Calculated properties

HSE06+D3(BJ) run on C2H3CuClN (space group P21/m) finished: theoretical minimum direct band gap = 4.066 eV, median of the energy distribution of optical transitions = 10.03 eV
EAM (force field) run on CuAl2 (space group I4/mmm) finished: incompressibility = 102 GPa [observed: CuAl2 (I4/mcm): bulk modulus = 117 GPa (powder, equation of state fit)]
r²SCAN run on CuInNiSn2 (space group P3m1) finished: theoretical bandgap = 0.00 eV
r²SCAN run on Si2Ge (space group P63/mmc) finished: formation energy per atom = 0.76 eV per atom